First-principles data

[RPA] karrooite (MgTi2O5), on the r2SCAN structure (remark: from hcp Ti): E_form = -3.19 eV per atom; vs observed: formation enthalpy -2508 kJ/mol, or -3.249 eV/atom (powder, 298 K, quoted from thermochemical tables)
[LAK] triclinic K2Au2SnS4 [P-1, No. 2]: E_form = -0.87 eV per atom
[DFT (PBE)] AuBe5-type ZrNi5: E_form = -0.33 eV per atom; vs observed: formation enthalpy -209.9 kJ/mol (powder, calorimetry)
[DFT (PBE)] α-MoO3 [Pnma, No. 62] (remark: it relaxed far from the starting structure): E_form = -1.92 eV per atom; vs observed: formation enthalpy -180 kcal/mol
[r2SCAN meta-GGA] monoclinic Hg2SO4 [P2/c, No. 13]: E_form = -1.05 eV per atom; vs observed: formation enthalpy -743.09 kJ/mol (298 K)
[B3LYP] B1 RbCl: E_form = -2.16 eV per atom; vs observed: formation enthalpy -430.5 kJ/mol (298 K)
[revTPSS] trigonal Pb5Ge3O11 [P3, No. 143]: E_form = -1.40 eV per atom
[vdW-DF3-opt2] orthorhombic Ru2Si3: E_form = -0.60 eV per atom
[RPBE] thiospinel CuRh2S4: E_form = -0.37 eV per atom
[vdW-DF-cx] tetragonal NdTe2 [P4/nmm, No. 129]: E_form = -1.32 eV per atom
[rev-vdW-DF2] bixbyite La2O3: E_form = -3.58 eV per atom; vs observed: La2O3 (A-type, P-3m1): formation enthalpy -1793.7 kJ/mol, or -3.7181 eV/atom (298 K)
[RPBE] pyrochlore Y2Ti2O7 [Fd-3m]: E_form = -3.14 eV per atom; vs observed: formation enthalpy -3870 kJ/mol (powder, 298.15 K, oxide melt solution calorimetry)
[MS2] orthorhombic YNiGe3 [Cmmm, No. 65]: E_form = -0.63 eV per atom
[revPBE] hexagonal Lu5In3 [P6_3/mcm, No. 193]: E_form = -0.33 eV per atom
[HSEsol] Pd2TiIn [Fm-3m]: E_form = -0.72 eV per atom
[r2SCAN+D4] Na2SO3 [P-3]: E_form = -1.84 eV per atom; vs observed: formation enthalpy -1090 kJ/mol, or -1.883 eV/atom (trigonal, 298 K)